DFT results

* KDyS2 in R-3m: HSE (remark: 4f levels left out) calculated energy band gap 3.2 eV
* Ba2Hf7O16 in R-3: HSE calculated energy band gap 5.7 eV
* Lu2V2O7 in C2/m: HSE calculated energy band gap 1.2 eV
* Mn7GaN in P4mm: r²SCAN calculated energy band gap 0.0 eV
* LaSc3Se6 in P2_1/m: HSE calculated energy band gap 1.0 eV
* Rb4Ca3F10 in I4/mmm: HSE calculated energy band gap 8.3 eV
* MgZn26S27 in F-43m: r2SCANh calculated energy band gap 3.4 eV
* Hf7Sn(CN2)16 in C2: r2SCANh calculated energy band gap 3.6 eV
* Cd2BeO3 in Cmc21, start: r²SCAN: GW (G₀W₀@r2SCAN) calculated energy band gap 2.4 eV
* BaSn2Cl6 in P2_1/c: HSE06+D3 calculated energy band gap 4.4 eV
* YBiTe3 in R3m: HSE06+D3 calculated energy band gap 1.1 eV
* SnSe5 in C2/m: DD-r2SCANH with spin-orbit coupling calculated energy band gap 0.8 eV
* Ba12PtAu6 in Im-3: r²SCAN calculated energy band gap 0.0 eV
* Ba24FeSn7O40 in C2: HSE calculated energy band gap 1.9 eV
* NaCl-type SrO: HSE calculated energy band gap 4.8 eV [experimental value: band gap 5.8 eV]
* MgH2Se2O8 in P2_1/c: HSE calculated energy band gap 5.8 eV
* NbS3-I in P-1: G0W0 with spin-orbit coupling calculated energy band gap 1.1 eV [experimental value: band gap 1.0 eV (photoconduction edge)]
* MoSe7F48 in R-3: HSE06+D3 calculated energy band gap 6.3 eV
* Ga8Sb7N in F-43m: r2SCAN+rVV10 calculated energy band gap 0.0 eV
* CaLaNiFeO6 in Pc: r²SCAN calculated energy band gap 0.2 eV
* LaGd3Ta12O36 in Cm: r²SCAN calculated energy band gap 3.8 eV
* SrCu2O2 in I4_1/amd: HSE calculated energy band gap 3.1 eV [experimental value: band gap 3.3 eV]
* Mg4Cu in I4/m: OFR2 calculated energy band gap 0.0 eV
* TeSeO4 in Ima2: HSE calculated energy band gap 4.2 eV